DFT results

With r2SCAN+U, we obtain for CeCoLi2O4 (I-42m) a Vzz(Li) of 0.30 ×10²¹ V/m², a (Vxx − Vyy)/Vzz at the Li site of 0.00, a Li quadrupolar coupling constant CQ (absolute value) of 0.292 MHz, a highest NQR transition frequency for Li of 0.146 MHz, a Vzz(Co) of 6.66 ×10²¹ V/m² and a (Vxx − Vyy)/Vzz at the Co site of 0.00. With r2SCAN+U+rVV10, we obtain for Cl6MnPb2 (P4_2/mnm) a formation energy from the elements of -1.40 eV atom⁻¹. With r2SCAN+rVV10, we obtain for K2Se6UY2 (C2/m) an absolute value of the spin moment μS at the U site (SOC included) of 1.86 μB. With r²SCAN, we obtain for Al8CeFe4 (I4/mmm) a formation energy from the elements of -0.36 eV atom⁻¹. Calculations on AlCrMo (I4mm) with r²SCAN yield an ε″ (interband, 3 eV) of 24 and an ε″ (interband, 5 eV) of 11. With r2SCAN+U, we obtain for Ba2MnNbO6 (I4/mmm) a net spin moment of 0.00 Bohr magnetons per atom. Calculations on BiO8SbY2 (Cmmm) with r²SCAN yield an a-axis hole mass mh,a of 2.1 m_e, an effective mass of holes in the b direction of 2.3 m_e and a hole mass parallel to the c-axis of 2.5 m_e. With r²SCAN, we obtain for cadmium orthogermanate (Fddd) a volume of 13.3 Å^3/atom. Measurements on Cd2GeO4 (Pnma) find a volume of 13.54 Å³/atom (diffraction).